Simulation summary

tetragonal W₂B in I4/mcm, no. 140 by LAK -> calculated band gap 0.0 eV [experimental value: band gap = 0 eV (a metal, no gap)]
monoclinic Ga₂S₃ in Cc, no. 9 by HSE06 -> calculated band gap 3.0 eV [experimental value: optical gap = 3.44 eV (α, monoclinic)]
rock salt CaO, under biaxial strain of -0.8% in the (111) plane by r2SCAN+D3(BJ)-ATM -> static k value 13 [experimental value: unstrained CaO (NaCl type, Fm-3m): static permittivity = 12]
tetragonal RbCdAs in P4/nmm, no. 129, lattice fixed to that of KCdAs by GW (G₀W₀@HSE06) -> calculated minimum direct band gap 1.318 eV
monoclinic Na₂MoO₂Se₂ in C2/c, no. 15 by SevenNet-l3i5 (machine-learned potential) (remark: doubtful: it relaxed to a cell whose proportions differ from the given one's by over 8%) -> lowest ω_opt(Γ) (< 0 if imaginary) 39.59 cm^-1
beta-InSe in P63/mmc, +1% uniaxial strain along [11-20] by r2SCAN+D4 -> mean atomic volume 30 Å^3/atom
orthorhombic K₂O in Pnma, no. 62 by r²SCAN -> harmonic mean of the directional hole effective masses 3.240 mₑ
monoclinic Ag₂Pd₂Ni in P2/m, no. 10 by HSE06 -> magnetization M 0.2 μ_B/atom